| Compound | Space group | Case | measured | Functional | Remark | Bulk modulus [GPa] |
|---|---|---|---|---|---|---|
| W2Ru3Ni | #8 | - | - | MACE-MPA-0 (machine-learned potential) | - | 254 |
| Na2ThP2 | P-3m1 | - | - | HSEsol | - | 52 |
| Mn3Co4Sn | #123 | - | - | SevenNet-l3i5 (machine-learned potential) | - | 106 |
| InGa6Sb7 | #160 | - | - | MACE-MPA-0 (machine-learned potential) | - | 47 |
| Mn3Fe3Co2Pt2 | P4mm | - | - | PET-OMat-S (machine-learned potential) | - | 176 |
| CsSnH | #11 | - | - | GGA-PBEsol | - | 12 |
| Pd2AuSn | #123 | - | - | HSE | doubtful: it relaxed to a cell whose proportions differ from the given one's by over 8% | 148 |
| Ti3MoAl2 | #65 | - | - | GGA-PBEsol | - | 141 |
| LiTiIrSn | #216 | - | - | GGA-PBEsol | - | 158 |
| ZrNbInC | P-3m1 | - | - | r²SCAN | - | 145 |
| MgCuSe2 | P-6m2 | - | - | PET-MAD-S 1.6 (machine-learned potential) | - | 60 |
| Ge2ZrSnO6 | #6 | - | - | MACE-MPA-0 (machine-learned potential) | - | 99 |
| Ti2V3Cu | R-3m | - | - | HSE | - | 167 |
| Ca2CrO3I | #129 | - | - | rVV10 | - | 55 |
| NiAuPd3In | P-6m2 | - | - | PET-OMat-S (machine-learned potential) | - | 143 |
| K5AgAs2 | #166 | - | - | GGA-PBEsol | - | 19 |
| Ti5V2 | #139 | - | - | PET-OMat-S (machine-learned potential) | - | 108 |
| EuAg4Sn | #216 | - | - | PET-OMat-S (machine-learned potential) | - | 62 |
| Ca3PbSe4 | #74 | - | - | PET-OMat-S (machine-learned potential) | - | 48 |
| BaAgNaSe2 | #67 | fixed BaAgCuSe2 cell | - | r²SCAN | - | 58 |
| Sn3ZrS3Se5 | #8 | - | - | MACE-MPA-0+D3(BJ) (machine-learned potential) | - | 29 |
| cubic dimagnesium stannide | - | - | bulk modulus 41.3 GPa (single crystal, from measured single-crystal elastic constants) | r²SCAN | - | 47 |
| AuCd-type MoPt | - | - | - | GGA-PBEsol | - | 307 |
| HfZrSeO5 | #6 | - | - | rev-vdW-DF2 | - | 68 |
| Cr4PtPd2Ni3 | P4mm | - | - | MACE-MPA-0 (machine-learned potential) | not the ground state | 159 |
| CdAl2Te4 | P-42m | on the lattice of ZnAl2Te4 | - | GGA-PBEsol | - | 45 |
| Ba2Cu2Cr2TeS5 | #6 | - | - | GGA-PBEsol | - | 59 |
| In4Ga2P3As3 | #156 | - | - | r²SCAN | - | 67 |
| Lu2ZnSi2 | #71 | - | - | MACE-MPA-0 (machine-learned potential) | - | 84 |
| Ti4WCu3 | #123 | - | - | MACE-MPA-0 (machine-learned potential) | - | 124 |
| RuBi2 | Pnnm | - | - | HSE | - | 111 |
| Ti5C2N3 | #71 | - | - | SevenNet-0 (machine-learned potential) | - | 283 |